First-principles data

When a substitutional Pt impurity at the Ga site in digallium pentatelluride (Ga$_2$Te$_5$) in I4/m, tetragonal (sublattice concentration 1/8) is calculated with r2SCAN, the calculated widest gap near the Fermi level is 0.665 eV and the calculated gap between filled and empty levels is 0.000 eV. In experiments on Ga2Te5 (I4/m), the smallest direct gap is 1.36 eV (film, optical absorption corrected for scattering).
When the (1 0 0) facet of In$_3$Al$_2$Sb$_5$ (indium aluminum antimonide) in Imm2, orthorhombic (9.0 Å thick layer) is calculated with LDA, the electron affinity is 4.10 eV.
When the (100) surface of Cs2TiBr5I in I4mm (7.7 Å film) is calculated with LDA, the ionization potential is 6.34 eV.
When a neutral vacant Te site (site 1 of 4) in Pb$_7$Se$_3$Te$_4$ in P1, triclinic (42-atom supercell, referenced to the pure elements) is calculated with HSE06, the formation energy is 2.26 eV.
We ran PBEsol on BaVNiP$_2$ (barium vanadium nickel phosphide) in I$\bar{4}$m2, tetragonal and found that its transverse speed of sound in a polycrystal is 2.939 km/s and its elastic Debye temperature is 366.8 K.
When TaNbWSi6 in Fmm2 is calculated with r2SCAN+D3(BJ)-ATM, the formation energy is -0.42 eV per atom.
When the (10-10) surface of MgAu4CuAl2 in R-3m (6.4 Å film) is calculated with PBEsol (remark: doubtful: the cells may differ in a second way, such as a distortion that only some of them made, so their differences needn't come from the stated change), the density of states within about 0.2 eV of the Fermi level is 0.360 states/eV per atom.
When the (1 0 1) facet of La$_3$Ti$_2$N$_6$ (lanthanum titanium nitride) in I4/mmm, tetragonal (3.9 Å thick layer) is calculated with r2SCAN+SOC, the work function is 4.19 eV.
When a substitutional Al impurity at the Ga site in Ca$_2$Pt$_2$Ga intermetallic in P$\bar{1}$, triclinic (sublattice concentration 1/6) is calculated with r2SCAN, the density of states within about 0.4 eV of the Fermi level is 0.330 states/eV per atom.
When the (1 0 0) facet of Cs$_2$IrFCl$_5$ in I4mm, tetragonal (14.2 Å thick layer) is calculated with PBEsol, the surface energy is 0.11 J/m².
When a neutral vacant Pd site (next to 4 Mn and 8 Pd) in MnPd$_6$Al intermetallic in P4/mmm, tetragonal (periodic cell with 32 atoms) is calculated with r2SCAN, the mean outward shift of the defect site's first shell of neighbours is -0.033 Å and the largest shift of a host atom is 0.043 Å.
We ran r2SCAN on Ir$_8$Co intermetallic in I4/mmm, tetragonal and found that its density of states within about 0.4 eV of the Fermi level is 0.997 states/eV per atom.
We ran r2SCAN+SOC on the (1 0 1) facet of La$_5$In$_3$ intermetallic in I4/mcm, tetragonal (13.8 Å thick layer) and found that its density of states within about 0.2 eV of the Fermi level is 1.013 states/eV per atom.
We ran PBEsol on neutral interstitial F in scheelite-type barium tungstate (24-atom supercell, referenced to the pure elements) and found that its formation energy is -0.46 eV.
When Ca$_3$SO$_5$ in Imm2, orthorhombic is calculated with MACE-MPA-0 (machine-learned potential), the bulk modulus is 77 GPa.
We ran r2SCAN on the (0 1 0) facet of Ti$_3$Nb intermetallic in Amm2, orthorhombic (6.3 Å thick layer) and found that its mean distance to the nearest neighbour is 2.704 Å, its distance between the film's outermost nuclei is 4.520 Å and its shortest distance between two atoms is 2.693 Å.
We ran HSE06 on CoNi$_2$Pt$_2$Pd intermetallic in I$\bar{4}$m2, tetragonal (remark: doubtful: it includes the strain energy of another functional's geometry) and found that its formation energy is -0.27 eV per atom.
We ran SevenNet-l3i5 (machine-learned potential) on the (100) surface of URu2Si2 in I4/mmm (4.1 Å film) (remark: not the ground state; doubtful: this method may have relaxed the cell to another structure than the given one) and found that its surface energy is 1.78 J/m².
When a substitutional Pb impurity at the Ga site (site 4 of 4) in Ga$_4$BNP$_4$ in R3m, rhombohedral (sublattice concentration 1/12) is calculated with HSE06, the calculated widest gap near the Fermi level is 1.269 eV, the calculated gap between filled and empty levels is 0.188 eV, the net spin moment of the cell is 1 μB and the largest spin moment on one atom is 0.136 μB.
When neutral antisite In on the Ga sublattice in YIrInGa$_4$ intermetallic in P4/mmm, tetragonal (periodic cell with 28 atoms) is calculated with r2SCAN, the mean outward shift of the defect site's first shell of neighbours is 0.074 Å and the largest shift of a host atom is 0.091 Å.
We ran r2SCAN on a neutral I vacancy (site 3 of 3) in Na4LiI5 in Immm (50-atom cell) and found that its net spin moment of the cell is 1 μB and its largest spin moment on one atom is 0.033 μB.
We ran r2SCAN+SOC on neutral antisite Ta on the Al sublattice in Ta$_4$Al$_3$ intermetallic in P6/mmm, hexagonal (periodic cell with 28 atoms) and found that its density of states within about 0.4 eV of the Fermi level is 0.635 states/eV per atom.
When a substitutional As impurity at the O site in B3 zinc oxide (sublattice concentration 1/16) is calculated with BLYP+D3, the net spin moment of the cell is 1 μB and the largest spin moment on one atom is 0.424 μB.
We ran r2SCAN on Fe$_4$CeB$_4$ in P4$_2$/n and found that its lattice constant a is 6.964 Å and its lattice constant c is 3.779 Å.